Compound	Symmetry	System	lab value	Method	Remark	Result
lithium platinum fluoride (LiPtF₆)	#148	+1% uniaxial strain along [0001]	-	AM05	-	electronic density of states near the Fermi level (within about 0.2 eV) 0.939 states/eV per atom
β-Ga2O3	C2/m	+4.5% biaxial strain in the (001) plane	Ga2O3 (C2/m): a = 4.982, c = 13.433 Å (298 K, on the paper's own axes); unstrained Ga2O3 (β, C2/m): density = 5.88 g/cm³ (X-ray density)	PBEsol	-	a-axis length 12.82 angstrom; unit cell dimension b 3.187 angstrom; c 5.694 angstrom; ρ_calc 5.529 g/cm³; average nearest-neighbour interatomic distance 1.889 angstrom; minimum distance from Ga to its nearest neighbors 1.845 angstrom
Sr3SbCl3	Pm-3m	-	-	PBE	-	hole eff. mass (directional harmonic avg.) 0.339 mₑ
neodymium gold aluminum germanide (NdAuAl₄Ge₂)	#166	+2% biaxial strain in the (10-10) plane, other dimensions held	-	PBE	-	average nearest-neighbour interatomic distance 2.673 angstrom; minimum distance from Nd to its nearest neighbors 3.113 angstrom; longest Nd bond length in the first coordination shell 3.140 angstrom
ordered Sn₀.₂₅Si₀.₇₅	#160	+1.5% biaxial strain in the (0001) plane, other dimensions held	-	PBEsol	-	average nearest-neighbour interatomic distance 2.444 angstrom; minimum distance from Sn to its nearest neighbors 2.551 angstrom; longest Sn bond length in the first coordination shell 2.612 angstrom
ordered SnSe₁.₅Te₀.₅	#164	-	-	PBE+D3(BJ)	-	electronic density of states near the Fermi level (within about 0.4 eV) 0.265 states/eV per atom
SbVSe₄	#187	+3% biaxial strain in the (11-20) plane, other dimensions held	-	LDA	-	electronic density of states near the Fermi level (within about 0.2 eV) 0.429 states/eV per atom; spin polarisation in the vicinity of the Fermi level -19.39 %; highest spin magnetic moment among all atomic sites 1.225 μB
ordered ZnS₀.₆Se₀.₄	#160	+4.5% shear strain between [0001] and [1-100]	-	optB88-vdW	-	hole eff. mass (directional harmonic avg.) 0.346 mₑ; E_strained − E_unstrained 3.045 meV atom⁻¹; shearing stress (τ) 1.024 GPa
LaBN₂	#2	-	a = 6.613, b = 6.87, c = 7.798 Å (diffraction, on the paper's own axes)	PBEsol	-	a-axis length 6.551 angstrom; unit cell dimension b 6.828 angstrom; c 7.756 angstrom; ρ_calc 5.952 g/cm³; average nearest-neighbour interatomic distance 1.706 angstrom; minimum distance from La to its nearest neighbors 2.377 angstrom
fluorite-type NiSi₂	-	-3% uniaxial strain along [001]	-	PBE	without LO-TO splitting	highest phonon wavenumber at q = 0 (without LO–TO splitting) 360 1/cm
Cu-Al compound CuAl	#221	-	-	r2SCAN	without LO-TO splitting	highest phonon wavenumber at q = 0 (without LO–TO splitting) 265 1/cm
InGaPSb	Pmm2	+2.4% biaxial strain in the (100) plane	-	vdW-DF-cx	-	average volume per atom 28.6 Å³ per atom
Mn-Pt-Ni compound MnPt₆Ni₅	#123	-	-	PET-OMat-S (machine-learned potential)	-	average volume per atom 13.3 Å³ per atom
elpasolite (K₂NaAlF₆)	-	-0.75% biaxial strain in the (111) plane	unstrained K2NaAlF6 (Fm-3m): volume = 13.36 Å³/atom (diffraction)	PET-MAD-S 1.6 (machine-learned potential)	-	average volume per atom 13.1 Å³ per atom
ordered In₀.₅Ga₀.₅Bi	#123	+4.5% biaxial strain in the (001) plane	-	LDA	-	electronic density of states near the Fermi level (within about 0.2 eV) 0.502 states/eV per atom; E_strained − E_unstrained 19.51 meV atom⁻¹; mean in-plane stress σ_∥ (positive = tensile) 2.390 GPa
TaWMoAsP2	Cm	-	-	LDA	-	calculated energy band gap 0.00 eV